Relaxed structures from a DFT study of As on O's site in Pb2ZrTiO6 (R3m)

They can include metastable forms and reference structures, such as a clean host or a free molecule. Learned potentials proposed many of the starting structures, and made any amorphous part.

A periodic cell (AsO35Pb12Ti6Zr6, charge +7), relaxed in r2SCAN with forces of up to 0.17 eV/Å left:
60
Lattice="5.7339 -6.621 -4.7477 -2.867 8.2762 -4.7477 5.7339 6.621 4.7477" pbc="T T T"
O 4.241 2.361 -7.689
Ti 2.871 1.627 -6.254
O 3.812 6.128 -5.638
O 2.895 3.339 -5.381
O 6.049 -1.686 -5.199
O 4.23 0.802 -5.166
O 6.951 5.802 -5.172
Pb 6.082 3.268 -5.087
O 1.291 5.848 -5.1
Zr 5.703 0.105 -4.118
Zr 2.984 4.81 -3.898
Zr 8.693 4.916 -3.834
O 7.183 3.949 -2.864
O 4.467 3.984 -2.864
O 1.588 9.124 -2.871
O 4.248 9.18 -2.901
Pb 5.98 -3.65 -2.821
O 1.473 4.119 -2.846
O -1.241 4.166 -2.778
O 8.493 6.643 -2.765
O 2.861 6.65 -2.786
O 7.233 8.967 -2.847
Pb 2.663 1.579 -2.65
Pb 0.254 6.442 -2.674
O 4.742 -1.133 -2.638
O 6.05 1.425 -2.578
Pb 8.554 1.705 -2.551
Pb 5.862 6.783 -2.585
Ti 5.774 3.456 -1.66
Ti 2.521 -1.693 -1.641
Ti 0.029 3.298 -1.554
Ti 2.921 8.171 -1.61
Ti 8.678 -1.643 -1.52
As 5.164 -1.186 -0.979
O 3.118 -0.065 -0.686
O 8.314 0.05 -0.648
O 1.595 2.48 -0.621
O 5.879 5.041 -0.632
O 4.382 7.611 -0.57
O 2.786 10.017 -0.598
O 10.199 2.466 -0.504
O 7.31 2.653 -0.467
O 7.176 7.517 -0.509
O 1.493 7.553 -0.474
O 4.11 12.585 -0.537
O 4.537 2.5 -0.418
Pb 2.801 4.694 -0.367
Pb 8.359 5.047 -0.343
Pb 5.819 9.772 -0.191
Pb 6.08 0.928 -0.053
Zr 2.911 1.533 0.75
Zr 5.575 6.625 0.822
Zr 8.803 1.821 0.884
O 7.305 5.859 1.812
O 2.666 3.434 1.906
O 4.031 5.8 1.917
O 5.869 8.375 1.871
O 8.6 3.441 2.028
Pb 5.625 3.193 2.287
Pb 5.708 6.559 4.691

A periodic cell (AsO35Pb12Ti6Zr6, charge +3), relaxed in r2SCAN with forces of up to 0.23 eV/Å left:
60
Lattice="5.7339 -6.621 -4.7477 -2.867 8.2762 -4.7477 5.7339 6.621 4.7477" pbc="T T T"
O 4.036 2.557 -7.637
Ti 2.833 1.63 -6.284
O 4.069 5.971 -5.393
O 4.31 0.946 -5.27
O 2.764 3.351 -5.294
O 5.719 -1.705 -5.141
Pb 6.049 3.228 -5.084
O 1.229 5.834 -5.05
O 6.954 5.655 -4.982
Zr 5.436 0.001 -3.978
Zr 2.928 4.94 -4.013
Zr 8.68 4.986 -3.87
O 4 9.238 -2.963
O 7.16 3.987 -2.78
O 2.799 6.736 -2.811
O 8.51 6.71 -2.785
O 4.195 -0.868 -2.681
O 5.766 1.62 -2.681
O 4.312 4.132 -2.702
O 1.418 4.231 -2.671
Pb 0.316 6.588 -2.69
Pb 5.931 -3.475 -2.636
Pb 2.518 1.371 -2.642
O 1.25 8.953 -2.575
O 7.02 8.997 -2.637
Pb 5.883 6.571 -2.5
Pb 8.678 2.11 -2.323
Ti 3.007 8.355 -1.664
Ti 5.744 3.171 -1.614
Ti 2.895 -1.713 -1.474
Ti -0.004 3.388 -1.457
Ti 8.715 -1.778 -1.353
Pb 2.965 4.399 -0.817
O 4.54 7.739 -0.755
O 2.659 -0.007 -0.475
O 10.079 2.418 -0.475
O 1.463 2.554 -0.51
O 7.209 2.596 -0.5
O 5.769 5.015 -0.511
O 2.763 9.926 -0.519
O 4.134 12.511 -0.54
O 8.371 -0.06 -0.449
O 4.326 2.566 -0.387
O 7.239 7.458 -0.408
Pb 5.919 -0.07 -0.282
O 1.529 7.383 -0.35
Pb 0.166 -0.068 -0.191
Pb 5.88 9.764 -0.222
Pb 8.236 4.984 -0.102
Zr 5.475 6.601 0.848
Zr 2.897 1.619 0.886
Zr 8.646 1.628 0.875
As 2.546 6.477 0.906
O 7.157 5.825 1.881
O 5.806 8.363 1.898
O 8.429 3.39 1.994
O 4.33 10.632 2.017
O 2.676 3.342 2.094
Pb 5.909 3.354 2.167
O 4.326 5.595 2.277

A periodic cell (AsO35Pb12Ti6Zr6, charge +2, atomic moments summing to 0.7 μB), relaxed in r2SCAN with forces of up to 0.34 eV/Å left:
60
Lattice="5.7339 -6.621 -4.7477 -2.867 8.2762 -4.7477 5.7339 6.621 4.7477" pbc="T T T"
O 4.169 2.429 -7.622
Pb 2.312 4.707 -7.234
Ti 2.853 1.622 -6.294
O 2.765 3.295 -5.311
O 1.377 5.771 -5.269
O 4.237 0.848 -5.234
O 4.371 5.845 -5.177
O 5.873 -1.785 -5.114
Pb 5.898 3.448 -5.01
O 7.177 5.962 -5.003
Pb 0.117 3.196 -4.837
Zr 5.594 0.098 -3.998
Zr 2.92 5.013 -4.02
Zr 8.726 4.979 -3.833
As 7.325 -2.264 -3.669
O 7.04 4.134 -2.851
O 7.141 8.986 -2.856
O 4.068 9.153 -2.853
O 4.247 -0.919 -2.81
O 1.414 3.964 -2.83
O 4.291 3.998 -2.829
O 2.708 6.696 -2.816
O 1.352 9.036 -2.846
O 5.831 1.615 -2.695
O 8.519 6.646 -2.685
Pb 0.165 6.93 -2.684
Pb 8.81 1.565 -2.606
Pb 2.875 1.849 -2.591
Pb 6.042 6.566 -2.575
Ti 5.82 3.234 -1.61
Ti 0.01 3.293 -1.573
Ti 2.846 -1.557 -1.489
Ti 2.85 8.344 -1.523
Ti 8.775 -1.663 -1.339
Pb 3.286 5.193 -0.871
O 1.347 2.126 -0.76
O 8.317 0.068 -0.663
O 5.667 5.003 -0.577
O 10.043 2.413 -0.531
O 4.261 2.494 -0.534
O 1.366 7.516 -0.524
O 4.174 7.495 -0.507
O 7.106 7.521 -0.5
O 2.712 10.002 -0.545
O 4.288 12.416 -0.526
O 2.883 -0.073 -0.405
O 7.117 2.63 -0.445
Pb 0.12 0.113 -0.174
Pb 5.593 0.097 -0.151
Pb 8.579 4.851 -0.057
Zr 8.52 1.557 0.771
Zr 2.802 1.849 0.821
Zr 5.732 6.569 0.874
O 5.576 8.374 1.815
O 8.524 3.362 1.873
O 7.223 5.737 1.935
O 4.162 5.876 2.026
O 4.392 10.708 2.02
Pb 5.924 3.26 2.22
O 3.074 3.335 2.298

A periodic cell (AsO35Pb12Ti6Zr6, charge -1), relaxed in r2SCAN with forces of up to 0.35 eV/Å left:
60
Lattice="5.7339 -6.621 -4.7477 -2.867 8.2762 -4.7477 5.7339 6.621 4.7477" pbc="T T T"
O 4.24 2.43 -7.706
O 3.021 0.008 -7.463
Ti 2.774 1.654 -6.294
Ti 6.02 6.482 -5.96
O 4.43 1.046 -5.484
O 5.734 -1.566 -5.447
O 1.678 5.943 -5.37
O 3.053 3.348 -5.3
O 4.52 -4.155 -5.098
O 1.667 0.758 -5.066
O -1.07 5.681 -5.051
Pb 5.582 3.313 -5.032
O 4.787 5.656 -4.786
Zr 5.439 0.088 -4.081
Zr 2.858 5.003 -3.933
Zr 8.629 4.899 -3.799
O 4.02 -0.79 -2.998
O 5.742 1.759 -2.881
O 1.414 4.027 -2.921
O 7.1 4.095 -2.806
O 1.486 8.9 -2.798
O 4.302 8.951 -2.833
Pb 8.23 1.576 -2.743
O 4.284 3.998 -2.678
O 3.019 6.608 -2.684
Pb -0.174 6.783 -2.746
O 7.223 9.012 -2.7
Pb 5.506 -3.424 -2.637
As 7.132 -1.052 -2.584
O 0.205 1.603 -2.606
Pb 5.511 6.737 -2.553
Pb 2.674 1.857 -2.542
O 0.3 11.412 -2.443
Ti 5.654 3.358 -1.576
Ti 2.809 8.316 -1.556
Ti 2.877 -1.615 -1.532
Ti -0.049 3.344 -1.53
O 7.237 2.339 -0.598
O 2.927 -0.007 -0.534
O 1.592 2.706 -0.477
O 5.877 4.893 -0.452
O 3.007 9.922 -0.544
O 1.951 12.502 -0.543
O 4.472 2.414 -0.396
O 1.555 7.469 -0.426
O 4.379 7.501 -0.435
O 8.968 -0.144 -0.271
Pb 5.593 0.158 -0.279
Pb 2.634 5.132 -0.337
Pb 5.557 10.015 -0.233
Pb 8.331 4.984 -0.146
Zr 8.566 1.638 0.8
Zr 2.88 1.749 0.876
Zr 5.664 6.634 0.9
O 4.435 10.528 1.888
O 8.723 3.305 1.984
O 7.163 5.534 2.002
O 4.372 5.606 1.997
Pb 5.693 3.443 2.134
Pb 5.707 6.724 4.517

A periodic cell (AsO77Pb26Ti13Zr13, charge -1), relaxed in r2SCAN:
130
Lattice="11.4679 -3.3105 4.7477 8.6009 1.6552 -9.4954 2.867 8.2762 9.4954" pbc="T T T"
O 9.919 2.492 -7.593
Ti 8.549 1.613 -6.216
O 12.948 0.782 -5.27
O 15.789 0.848 -5.272
O 10.076 0.909 -5.28
O 8.518 3.296 -5.289
O 7.232 0.752 -5.241
Pb 11.411 3.294 -4.774
Zr 11.429 0.016 -3.85
Zr 8.612 4.948 -3.865
Zr 17.208 -0.046 -3.839
O 18.715 -0.965 -2.854
O 7.013 4.195 -2.868
O 12.763 4.173 -2.905
O 12.927 -0.917 -2.826
O 15.656 -0.832 -2.822
O 5.886 1.737 -2.827
O 17.354 1.688 -2.815
O 11.544 1.763 -2.846
O 10.067 3.989 -2.83
Pb 14.333 1.698 -2.453
Pb 8.501 1.628 -2.398
Pb 11.478 6.567 -2.416
Ti 14.291 -1.65 -1.518
Ti 5.68 3.326 -1.498
Ti 11.451 3.281 -1.48
Ti 17.177 3.29 -1.504
O 2.754 -0.012 -0.557
O 4.353 2.377 -0.556
O 12.987 2.517 -0.6
O 18.722 2.583 -0.575
O 11.479 4.944 -0.566
O 17.089 4.935 -0.561
O 14.288 -0.085 -0.519
O 8.542 0.029 -0.528
O 15.883 2.304 -0.507
O 10.131 2.406 -0.463
O 7.218 2.651 -0.476
O 12.981 7.333 -0.518
O 10.056 7.474 -0.546
Pb 14.276 4.995 -0.075
Pb 8.444 5.091 -0.135
Pb 5.734 -0.029 -0.03
Pb 11.404 -0.05 -0.044
Pb 17.179 0.024 -0.036
Pb 11.461 9.89 -0.01
Zr 2.839 1.601 0.876
Zr 14.309 1.638 0.883
Zr 8.603 1.694 0.939
Zr 11.4 6.59 0.906
Zr 17.161 6.627 0.866
O 15.534 5.902 1.772
O 11.639 -1.614 1.91
O 4.34 0.649 1.878
O 10.064 0.554 1.865
O 15.773 0.608 1.864
O 7.077 0.764 1.885
O 12.774 0.813 1.896
O 3.042 3.377 1.874
O 14.449 3.382 1.87
O 20.197 3.403 1.851
O 12.896 5.608 1.925
O 18.604 5.595 1.886
O 11.603 8.341 1.914
O 10.003 5.689 1.951
Pb 17.186 3.344 2.145
Pb 5.501 3.178 2.164
O 8.933 3.173 2.233
Pb 11.423 3.296 2.243
As 7.025 5.572 2.159
Pb 8.321 8.168 2.197
Pb 14.271 -1.657 2.288
Pb 8.565 -1.605 2.292
Pb 14.28 8.263 2.298
Ti 14.242 4.99 3.216
Ti 20.031 4.958 3.247
Ti 5.728 -0.023 3.268
Ti 11.437 -0.032 3.252
Ti 8.824 4.82 3.533
O 15.915 4.407 3.917
O 16.959 1.69 4.098
O 18.68 3.973 4.124
O 4.454 4.263 4.112
O 10.076 -0.969 4.186
O 12.943 -0.776 4.204
O 11.399 1.604 4.201
O 5.721 1.655 4.169
O 10.489 4.251 4.195
O 14.264 6.639 4.183
O 19.942 6.556 4.23
O 13.16 3.983 4.349
O 8.832 6.475 4.463
Pb 14.16 1.566 4.63
O 7.623 3.914 4.647
Pb 8.565 1.611 4.691
Pb 11.395 6.65 4.726
Pb 5.647 6.686 4.657
Pb 17.161 6.747 4.65
Zr 16.849 3.451 5.42
Zr 5.742 3.295 5.61
Zr 8.586 8.265 5.64
Zr 11.494 3.279 5.714
O 15.376 2.665 6.504
O 17.202 5.138 6.489
O 9.815 2.55 6.589
O 7.03 7.478 6.649
O 7.087 2.178 6.714
O 12.829 2.154 6.712
O 5.871 5.014 6.677
O 11.587 5.03 6.727
O 4.284 7.263 6.688
O 10.117 7.394 6.725
O 12.815 7.454 6.7
Pb 8.511 4.973 6.998
Pb 11.417 -0.058 7.062
Pb 14.229 5.096 7.069
Ti 14.31 1.662 7.988
Ti 5.718 6.609 8
Ti 11.43 6.639 8.047
O 15.809 5.666 8.932
O 18.634 5.661 8.878
O 7.229 5.917 8.936
O 13.034 0.673 8.98
O 14.213 3.279 8.952
O 10.106 5.753 9.025
O 12.958 5.913 9.001
Pb 11.421 3.301 9.472
Zr 14.301 4.928 10.406
O 12.713 4.188 11.396
O 8.687 6.683 11.424

A periodic cell (AsO77Pb26Ti13Zr13, charge +1), relaxed in r2SCAN:
130
Lattice="11.4679 -3.3105 4.7477 8.6009 1.6552 -9.4954 2.867 8.2762 9.4954" pbc="T T T"
O 9.956 2.394 -7.601
Ti 8.548 1.674 -6.24
O 7.226 0.77 -5.272
O 10.061 0.835 -5.27
O 12.97 0.779 -5.261
O 15.739 0.758 -5.278
O 8.62 3.281 -5.298
Pb 11.417 3.36 -4.772
Zr 8.603 4.999 -3.965
Zr 11.484 0.052 -3.854
Zr 17.208 0.056 -3.894
O 13.025 -1.021 -2.911
O 15.753 -1.01 -2.857
O 18.713 -0.931 -2.861
O 5.795 1.769 -2.856
O 7.138 4.068 -2.861
O 10.136 4.074 -2.865
O 12.87 4.051 -2.854
O 11.526 1.749 -2.834
O 17.262 1.691 -2.782
Pb 8.43 1.78 -2.51
Pb 14.3 1.917 -2.508
Pb 11.384 6.793 -2.471
Ti 5.656 3.355 -1.562
Ti 14.315 -1.616 -1.531
Ti 11.442 3.362 -1.495
Ti 17.186 3.359 -1.499
Pb 8.461 5.293 -0.726
O 4.312 2.436 -0.568
O 7.135 2.413 -0.568
O 12.93 2.473 -0.581
O 18.669 2.463 -0.568
O 12.846 7.468 -0.579
O 14.366 -0.097 -0.532
O 2.9 -0.039 -0.518
O 15.856 2.376 -0.489
O 10.082 2.469 -0.5
O 11.502 4.939 -0.497
O 9.931 7.324 -0.483
O 8.733 -0.02 -0.372
O 17.253 4.894 -0.444
Pb 14.268 5.155 -0.17
Pb 17.125 0.149 -0.118
Pb 5.684 0.159 -0.1
Pb 11.297 0.162 -0.072
Zr 2.802 1.625 0.844
Zr 14.286 1.692 0.848
Zr 8.553 1.826 0.869
Zr 11.363 6.61 0.919
O 11.427 -1.501 1.842
O 2.872 3.393 1.835
O 13.099 5.815 1.781
O 18.78 5.791 1.843
O 15.815 0.703 1.851
O 4.383 0.767 1.898
O 7.164 0.756 1.923
O 12.856 0.752 1.933
O 14.372 3.404 1.876
O 20.129 3.38 1.886
O 8.331 3.656 1.856
As 7.421 5.33 1.878
O 15.794 5.697 1.928
O 11.568 8.347 1.905
O 10.098 0.95 1.991
Pb 16.992 3.543 2.041
Pb 8.382 8.492 2.121
Pb 14.232 -1.523 2.237
Pb 8.479 -1.382 2.195
Pb 5.37 3.319 2.15
Pb 11.554 3.42 2.23
O 10.348 5.598 2.331
Pb 14.176 8.364 2.259
Ti 5.701 0.056 3.248
Ti 14.249 5.071 3.19
Ti 20.001 5.068 3.193
Ti 11.435 0.044 3.256
Ti 8.916 4.934 3.661
O 18.587 4.102 4.043
O 12.902 -0.943 4.138
O 17.146 1.646 4.106
O 10.148 3.613 4.126
O 4.394 4.152 4.138
O 15.681 4.201 4.132
O 10.047 -0.861 4.198
O 5.77 1.641 4.223
O 12.867 4.167 4.152
O 14.307 6.65 4.175
O 20.069 6.546 4.272
O 11.683 1.483 4.388
Pb 5.553 6.806 4.519
Pb 14.157 1.611 4.636
O 7.52 4.025 4.612
Pb 17.182 6.848 4.553
Pb 11.422 -3.288 4.704
Pb 8.556 1.743 4.714
O 8.969 6.433 4.662
Pb 11.493 6.827 4.676
Zr 16.949 3.376 5.389
Zr 5.727 3.384 5.592
Zr 8.576 8.337 5.633
Zr 11.485 3.352 5.692
O 15.613 2.428 6.583
O 11.432 5.114 6.62
O 4.431 7.448 6.611
O 7.153 2.301 6.749
O 9.95 2.407 6.668
O 12.964 2.436 6.724
O 17.411 4.825 6.685
O 5.769 5.035 6.713
O 7.207 7.333 6.74
O 12.972 7.349 6.761
O 10.252 7.635 6.773
Pb 11.398 0.094 6.988
Pb 8.377 5.139 6.978
Pb 14.21 5.172 7.019
Ti 14.315 1.732 7.985
Ti 5.667 6.672 7.972
Ti 11.411 6.721 8.006
O 12.976 0.769 8.933
O 12.881 5.686 8.944
O 15.809 5.689 8.902
O 18.652 5.681 8.948
O 14.431 3.253 9.028
O 7.079 5.734 9.014
O 10.062 5.827 8.971
Pb 11.382 3.461 9.389
Zr 8.567 5.071 10.339
Zr 14.285 5.037 10.377
O 8.666 6.728 11.426
O 12.92 4.008 11.464

A periodic cell (AsO77Pb26Ti13Zr13, charge +3), relaxed in r2SCAN with forces of up to 0.10 eV/Å left:
130
Lattice="11.4679 -3.3105 4.7477 8.6009 1.6552 -9.4954 2.867 8.2762 9.4954" pbc="T T T"
O 9.935 2.384 -7.646
Ti 8.627 1.637 -6.28
O 8.568 3.289 -5.402
O 7.175 0.808 -5.314
O 10.017 0.81 -5.307
O 12.899 0.821 -5.346
O 15.767 0.841 -5.306
Pb 11.517 3.284 -4.815
Zr 8.627 4.941 -4.119
Zr 11.518 -0.01 -3.881
Zr 17.237 0.026 -3.908
O 10.088 4.041 -2.97
O 18.662 -0.994 -2.901
O 13.009 -0.931 -2.888
O 15.721 -0.904 -2.888
O 11.526 1.742 -2.885
O 17.214 1.742 -2.874
O 5.748 1.797 -2.884
O 7.115 4.142 -2.897
O 12.781 4.11 -2.865
Pb 11.699 6.664 -2.562
Pb 8.593 1.605 -2.499
Pb 14.41 1.585 -2.445
Ti 14.357 -1.689 -1.502
Ti 5.751 3.349 -1.514
Ti 11.545 3.254 -1.538
Ti 17.187 3.33 -1.522
Pb 8.879 4.999 -1.081
O 14.355 -0.012 -0.591
O 4.32 2.441 -0.589
O 7.165 2.439 -0.611
O 10.036 2.498 -0.615
O 12.917 2.468 -0.572
O 15.79 2.472 -0.554
O 18.639 2.488 -0.622
O 11.388 4.95 -0.618
O 17.203 4.964 -0.565
O 9.953 7.412 -0.572
O 12.848 7.447 -0.553
O 2.837 -0.03 -0.543
O 8.667 0.007 -0.491
Pb 5.791 0.109 -0.059
Pb 14.361 4.969 -0.051
Pb 11.468 0.031 -0.045
Pb 17.199 -0.003 -0.049
Zr 2.841 1.625 0.849
Zr 8.616 1.731 0.822
Zr 11.432 6.603 0.793
Zr 14.375 1.657 0.874
As 8.03 5.326 1.499
O 20.001 3.337 1.839
O 2.96 3.389 1.845
O 8.43 3.584 1.83
O 18.674 5.675 1.833
O 15.625 5.787 1.842
O 11.394 -1.519 1.856
O 15.842 0.741 1.883
O 7.131 0.802 1.872
O 12.82 0.785 1.866
O 4.429 0.851 1.867
O 10.114 0.909 1.918
O 14.289 3.414 1.861
O 12.876 5.7 1.876
O 9.75 5.788 1.916
O 11.444 8.317 1.862
Pb 17.406 3.381 2.117
Pb 14.41 -1.616 2.289
Pb 8.652 -1.512 2.256
Pb 5.495 3.162 2.271
Pb 11.61 3.228 2.288
Pb 14.331 8.257 2.291
Pb 8.68 8.553 2.273
Ti 5.753 -0.013 3.239
Ti 11.504 0.015 3.24
Ti 14.273 5 3.197
Ti 20.085 5.022 3.221
Ti 8.696 4.929 3.743
O 18.59 4.174 4.102
O 14.263 6.64 4.143
O 20.032 6.636 4.146
O 10.032 -0.787 4.176
O 12.924 -0.846 4.159
O 11.603 1.605 4.228
O 17.197 1.649 4.181
O 5.7 1.655 4.187
O 10.181 3.941 4.174
O 4.305 4.118 4.19
O 12.933 4.124 4.185
O 15.722 4.194 4.174
O 7.207 4.123 4.378
O 8.688 6.577 4.45
Pb 8.658 1.633 4.708
Pb 14.319 1.597 4.657
Pb 5.696 6.644 4.71
Pb 11.536 6.74 4.722
Pb 17.291 6.661 4.678
Zr 17.049 3.412 5.402
Zr 5.749 3.272 5.644
Zr 11.543 3.349 5.657
Zr 8.61 8.305 5.673
O 10.013 2.386 6.615
O 13.061 2.402 6.608
O 15.781 2.427 6.634
O 17.265 5.011 6.622
O 5.623 5.053 6.645
O 11.444 5.092 6.647
O 4.35 7.383 6.636
O 12.845 7.412 6.64
O 7.26 2.397 6.656
O 7.055 7.428 6.672
O 10.168 7.515 6.713
Pb 11.466 0.147 6.912
Pb 8.666 4.984 7.129
Pb 14.381 5.022 7.065
Ti 14.393 1.698 7.964
Ti 5.767 6.639 7.993
Ti 11.489 6.649 8.013
O 12.913 0.837 8.838
O 14.386 3.308 8.937
O 7.154 5.76 8.914
O 10.046 5.8 8.948
O 12.924 5.783 8.912
O 15.792 5.769 8.933
O 18.663 5.791 8.939
Pb 11.477 3.36 9.435
Pb 2.922 8.219 9.423
Zr 8.591 5.015 10.385
Zr 14.324 4.991 10.381
O 12.78 4.087 11.345
O 8.601 6.746 11.385

A periodic cell (AsO77Pb26Ti13Zr13, atomic moments summing to 0.7 μB), relaxed in r2SCAN:
130
Lattice="11.4679 -3.3105 4.7477 8.6009 1.6552 -9.4954 2.867 8.2762 9.4954" pbc="T T T"
O 9.996 2.372 -7.564
Ti 8.589 1.668 -6.232
O 7.183 0.759 -5.329
O 10.036 0.765 -5.291
O 12.941 0.834 -5.274
O 15.756 0.759 -5.278
O 8.672 3.239 -5.234
Pb 11.403 3.351 -4.772
Zr 11.457 0.035 -3.856
Zr 17.202 0.059 -3.908
Zr 8.588 4.976 -3.901
O 5.766 1.748 -2.878
O 11.463 1.77 -2.874
O 15.791 -0.981 -2.812
O 18.749 -0.883 -2.843
O 13.062 -0.778 -2.841
O 17.294 1.692 -2.785
O 7.158 4.037 -2.797
O 12.884 4.02 -2.835
O 10.166 4.127 -2.812
Pb 8.411 1.728 -2.466
Pb 14.236 1.825 -2.512
Pb 11.294 6.74 -2.459
Ti 14.306 -1.638 -1.521
Ti 5.656 3.349 -1.533
Ti 11.42 3.33 -1.487
Ti 17.17 3.34 -1.501
O 4.314 2.438 -0.556
O 12.912 2.37 -0.614
O 12.821 7.481 -0.587
O 2.926 -0.062 -0.492
O 14.457 -0.116 -0.471
O 7.139 2.375 -0.535
O 10.088 2.433 -0.502
O 15.854 2.379 -0.49
O 18.672 2.404 -0.543
Pb 8.331 5.244 -0.493
O 9.89 7.247 -0.46
O 8.748 -0.078 -0.391
O 11.583 4.884 -0.437
O 17.32 4.86 -0.419
Pb 5.713 0.141 -0.078
Pb 11.283 0.069 -0.079
Pb 17.09 0.145 -0.104
Pb 14.222 5.065 -0.145
Zr 2.846 1.622 0.878
Zr 14.269 1.657 0.851
Zr 8.582 1.81 0.919
Zr 11.371 6.598 0.916
O 14.246 3.448 1.762
O 18.823 5.834 1.841
O 13.154 5.926 1.801
O 11.504 -1.558 1.876
O 7.188 0.695 1.931
O 4.447 0.803 1.894
O 15.863 0.802 1.907
O 2.946 3.382 1.87
O 20.119 3.39 1.879
O 15.825 5.657 1.928
O 11.505 8.359 1.877
O 12.897 0.714 1.975
O 10.145 0.821 1.967
O 8.615 3.42 2.037
Pb 16.99 3.507 2.033
Pb 5.519 3.525 2.134
As 7.382 5.887 2.052
Pb 8.434 -1.401 2.174
Pb 11.454 3.358 2.232
Pb 8.571 8.596 2.152
Pb 14.188 -1.594 2.256
O 10.408 5.568 2.338
Pb 14.192 8.306 2.259
Ti 14.228 5.041 3.181
Ti 19.979 5.045 3.202
Ti 11.441 0.008 3.26
Ti 5.689 0.071 3.251
Ti 8.871 4.825 3.581
O 15.6 4 3.985
O 18.511 4.102 4.001
O 4.437 4.167 4.141
O 12.841 4.189 4.141
O 12.92 -0.963 4.183
O 10.067 -0.899 4.208
O 17.217 1.581 4.25
O 10.154 3.634 4.212
O 14.415 6.6 4.215
O 5.81 1.625 4.252
O 20.083 6.494 4.331
O 11.677 1.471 4.379
Pb 14.17 1.549 4.647
O 7.475 3.998 4.566
Pb 5.584 6.716 4.617
Pb 17.163 6.84 4.63
Pb 11.44 -3.27 4.69
Pb 8.541 1.741 4.684
O 8.987 6.35 4.65
Pb 11.435 6.716 4.656
Zr 16.875 3.474 5.408
Zr 5.723 3.343 5.613
Zr 8.577 8.304 5.607
Zr 11.509 3.313 5.712
O 17.075 5.108 6.513
O 15.631 2.419 6.591
O 11.444 5.089 6.625
O 4.46 7.478 6.641
O 10.011 2.362 6.713
O 12.998 2.403 6.735
O 5.765 5.043 6.681
O 7.215 7.303 6.717
O 10.251 7.616 6.744
O 7.21 2.333 6.754
O 12.992 7.317 6.787
Pb 8.386 5.128 6.941
Pb 11.32 0.075 7.005
Pb 14.217 5.143 7.068
Ti 14.308 1.691 8.011
Ti 5.659 6.635 8.004
Ti 11.411 6.686 8.001
O 18.619 5.59 8.89
O 15.769 5.741 8.9
O 10.04 5.812 8.948
O 13.001 0.746 8.975
O 14.437 3.237 9.043
O 7.083 5.706 9.005
O 12.864 5.66 8.983
Pb 11.323 3.402 9.376
Zr 8.557 5.051 10.337
Zr 14.279 4.987 10.397
O 8.651 6.714 11.42
O 12.957 3.982 11.544

A periodic cell (AsO77Pb26Ti13Zr13, charge +7), relaxed in r2SCAN:
130
Lattice="11.4679 -3.3105 4.7477 8.6009 1.6552 -9.4954 2.867 8.2762 9.4954" pbc="T T T"
O 9.902 2.485 -7.598
Ti 8.619 1.618 -6.26
O 12.964 0.743 -5.258
O 15.743 0.722 -5.326
O 7.202 0.797 -5.307
O 10.091 0.917 -5.295
O 8.6 3.301 -5.292
Pb 11.374 3.157 -4.811
Zr 17.22 -0.053 -3.917
Zr 11.473 -0.024 -3.883
Zr 8.61 4.916 -3.895
O 12.968 -1.033 -2.894
O 15.667 -0.967 -2.925
O 17.09 1.711 -2.869
O 10.165 4.165 -2.877
O 18.708 -0.861 -2.826
O 11.409 1.743 -2.844
O 5.853 1.77 -2.833
O 12.874 4.044 -2.779
O 7.082 4.173 -2.789
Pb 14.44 1.716 -2.478
Pb 11.44 6.553 -2.474
Pb 8.73 1.498 -2.44
Ti 14.319 -1.525 -1.674
Ti 5.765 3.281 -1.485
Ti 11.487 3.285 -1.488
Ti 17.234 3.313 -1.512
O 14.339 0.046 -0.659
O 2.827 0.001 -0.553
O 15.687 2.59 -0.602
O 11.434 4.977 -0.553
O 17.25 4.977 -0.573
O 10.064 7.467 -0.592
O 12.888 7.455 -0.563
O 8.691 0.014 -0.522
O 18.509 2.426 -0.479
O 4.294 2.526 -0.526
O 7.154 2.529 -0.468
O 12.831 2.491 -0.488
O 9.957 2.596 -0.539
Pb 8.653 4.708 -0.296
Pb 5.689 -0.199 -0.107
Pb 14.232 4.928 -0.065
Pb 11.497 -0.079 -0.028
Pb 17.227 -0.062 -0.039
Zr 14.375 1.65 0.833
Zr 2.842 1.596 0.902
Zr 8.64 1.603 0.889
Zr 11.367 6.593 0.874
Zr 17.131 6.55 0.885
O 11.462 -1.587 1.917
O 4.384 0.755 1.921
O 7.098 0.781 1.905
O 10.182 0.849 1.926
O 12.868 0.776 1.89
O 15.885 0.809 1.882
Pb 5.817 2.883 1.873
O 2.837 3.444 1.892
O 14.202 3.39 1.929
O 19.94 3.395 1.891
O 8.373 3.526 1.877
O 9.748 5.827 1.91
O 12.926 5.773 1.852
O 15.61 5.762 1.928
O 18.715 5.802 1.922
O 11.532 8.373 1.876
Pb 17.383 3.069 2.103
Pb 8.435 -1.786 2.188
Pb 11.654 3.12 2.2
Pb 14.228 8.172 2.233
Pb 8.515 8.331 2.275
Pb 14.323 -1.57 2.386
Ti 11.418 -0.057 3.227
Ti 20.089 4.938 3.242
Ti 8.721 4.958 3.233
Ti 14.237 4.97 3.204
Ti 5.71 -0.011 3.259
As 5.301 5.409 3.747
O 6.748 4.414 3.856
O 12.747 4.253 4.147
O 8.313 6.641 4.096
O 20.108 6.621 4.149
O 12.955 -0.749 4.199
O 5.783 1.624 4.217
O 11.591 1.675 4.166
O 17.271 1.677 4.24
O 14.165 6.658 4.152
O 10.058 -0.734 4.293
O 9.844 4.131 4.34
O 4.2 4.204 4.313
O 15.595 4.215 4.344
O 18.678 4.157 4.277
Pb 17.242 6.845 4.442
Pb 14.166 1.434 4.47
Pb 8.639 1.505 4.684
Pb 11.647 6.53 4.676
Pb 5.92 7.589 4.858
Zr 17.1 3.502 5.341
Zr 11.43 3.29 5.608
Zr 5.729 3.205 5.7
Zr 8.811 8.304 5.651
O 13.14 2.558 6.521
O 7.369 2.517 6.557
O 4.455 7.407 6.566
O 12.806 7.426 6.622
O 7.139 7.492 6.632
O 10.043 2.286 6.652
O 5.846 5.008 6.673
O 11.553 5.03 6.678
O 10.141 7.361 6.737
O 16.293 2.184 6.85
O 17.403 4.789 6.878
Pb 11.309 -0.214 6.952
Pb 8.43 4.955 7.009
Pb 14.221 4.95 7.013
Ti 14.019 1.616 7.869
Ti 5.682 6.567 7.989
Ti 11.45 6.56 8.021
O 14.474 3.274 8.801
O 12.739 0.931 8.898
O 12.99 5.796 8.922
O 7.216 5.876 8.93
O 10.101 5.821 9.046
O 15.892 5.784 9.019
O 18.687 5.914 9.022
Pb 11.331 3.301 9.443
Pb 2.877 8.181 9.418
Zr 14.271 4.917 10.352
O 12.825 4.009 11.352
O 8.642 6.676 11.396
